[rSCAN] LuLiSTe in P3m1, #156: mean atomic volume = 25.6 Å^3/atom
[LDA] NaZrO3 in C2/m (remark: doubtful): harmonic mean of the directional hole effective masses = 5.234 m_e
[HSE06+D3(BJ)] Sn₂ZrS₄Se₂ in P3m1, #156, under uniaxial strain of +3% in the [11-20] direction: computed minimum direct energy gap = 1.835 eV, E_strained − E_unstrained = 7.376 meV/atom, uniaxial stress σ (positive in tension) = 3.409 GPa
[HSE06] TiNH in F-43m (remark: without LO-TO splitting): highest optical phonon frequency at Γ = 1154 cm⁻¹
[SevenNet-0 (machine-learned potential)] calcium lanthanum tantalum oxide Ca₂LaTaO₆ in R-3, #148 (remark: without LO-TO splitting): highest optical phonon frequency at Γ = 719 cm⁻¹
[PBEsol] tungsten oxide WO₃ in P-42₁m, #113, +1.5% equibiaxial strain in (001) (remark: doubtful): mean distance to the closest neighbouring atom = 1.799 Å, shortest bond length from W to its first coordination sphere = 1.793 Å, largest W–ligand distance in the first coordination shell = 2.072 Å
[HSE06] manganese gallium germanide MnGaGe in P4/nmm, #129, under uniaxial strain of -2.4% in the [100] direction (remark: doubtful): lowest Γ-point phonon frequency excluding acoustic modes (imaginary reported as negative) = 79.92 cm⁻¹
[r2SCAN] cadmium tin telluride Cd₄SnTe₅ in I4/mmm, #139: formation enthalpy = -0.38 eV/atom
[Stillinger-Weber (force field)] Zn₄STe₃ in I-42m, #121: mean atomic volume = 26.1 Å^3/atom
[LDA] LaCoSi2 in Cmcm: electronic density of states near the Fermi level (within about 0.2 eV) = 0.635 states/eV per atom, spin polarization ratio near the Fermi energy = 10.05 %, max. atomic spin moment ms = 0.469 Bohr magnetons
[rigid-ion Morse (force field)] Sr5BaO6 in C2/m (remark: without LO-TO splitting): highest optical phonon frequency at Γ = 458 cm⁻¹
[HSE06+BSE] strontium calcium oxide SrCa₅O₆ in C2/m, #12: index of refraction at 589 nm (excitons included) = 1.925
[r²SCAN+SOC] magnesium europium arsenide Mg₂EuAs₂ in P-3m1, #164: magnetization M = 1.40 Bohr magnetons per atom
[r2SCAN] TiNb4 in R-3m: lowest Γ-point phonon frequency excluding acoustic modes (imaginary reported as negative) = 122.9 cm⁻¹
[r2SCAN] Hf₂Mn₃Ir intermetallic in R-3m, #166, -2% equibiaxial strain in (11-20) (remark: not the ground state; without LO-TO splitting): highest optical phonon frequency at Γ = 377 cm⁻¹
[PBEsol] K2CoF2Br2 in C2/m, +2% biaxial strain in the (001) plane: max. atomic spin moment ms = 2.438 Bohr magnetons, direction-averaged in-plane stress σip (positive for tension) = 0.900 GPa
[PET-OMAD-S (machine-learned potential)] PdPtAl₄ intermetallic in P4/mmm, #123: aggregate shear-wave velocity VS = 2.617 km/s, Debye temperature (elastic) = 339.9 K
[PET-MAD-S 1.6 (machine-learned potential)] indium aluminum selenide InAlSe₃ in Cc, #9: bulk modulus B0 = 27 GPa
[PET-OMat-S (machine-learned potential)] MnCo2In in Fm-3m: mean atomic volume = 13.3 Å^3/atom
[r²SCANh] aluminum telluride AlTe in R-3m, #166: computed minimum direct energy gap = 2.486 eV
[PET-OMat-S (machine-learned potential)] cubic perovskite FeBaO₃: mean atomic volume = 13.1 Å^3/atom [measured: FeBaO3 (R3m): volume 13.08 Å³/atom (293 K, diffraction)]
[r²SCAN+rVV10] lanthanum hafnium arsenide LaHfAs₂ in R-3m, #166: formation enthalpy = -1.49 eV/atom
[r2SCAN] Al₄P₃Sb in R3m, #160, under uniaxial strain of +1.2% in the [0001] direction: lowest Γ-point phonon frequency excluding acoustic modes (imaginary reported as negative) = 60.01 cm⁻¹, mean κ_lat (T = 300 K) = 34.48 W/m-K, lattice thermal conductivity perpendicular to the c axis at 300 K = 44.51 W/m-K, lattice thermal conductivity (κxx + κyy + κzz)/3 at 300 K with one isotope per element = 34.85 W/m-K
[MACE-MPA-0 (machine-learned potential)] InGaNAs in R3m: lowest Γ-point phonon frequency excluding acoustic modes (imaginary reported as negative) = 35.54 cm⁻¹
[PBEsol+DMFT] calcium nickel gallium silicide CaNi₂GaSi in I4mm, #107: largest persistent d-electron local moment in the paramagnet = 0.070 Bohr magnetons, max. d-shell μ_inst = 0.971 Bohr magnetons, ratio of the quasiparticle effective mass to the band mass = 1.189
[PET-OMAD-S (machine-learned potential)] Mg3BeN2O in P4/mmm: bulk modulus B0 = 131 GPa
[r2SCAN] Li₅Ag₃ intermetallic in Cmmm, #65: mean atomic volume = 16.0 Å^3/atom
[MACE-MPA-0 (machine-learned potential)] Na2HfZr3N6 in Cm: bulk modulus B0 = 122 GPa
[HSE06] Zn₂Ba₂O₂SeTe in P3m1, #156: computed minimum direct energy gap = 1.940 eV
[PBEsol] barium calcium niobium oxide Ba₂CaNbO₆ in C2/m, #12, under uniaxial strain of -1.5% in the [100] direction: lowest Γ-point phonon frequency excluding acoustic modes (imaginary reported as negative) = 45.85 cm⁻¹
[r2SCAN] indium scandium aluminum antimonide InScAl₂Sb₄ in I-4, #82: lowest Γ-point phonon frequency excluding acoustic modes (imaginary reported as negative) = 51.01 cm⁻¹
[r2SCAN] antiperovskite ZnNi₃C: mean atomic volume = 10.4 Å^3/atom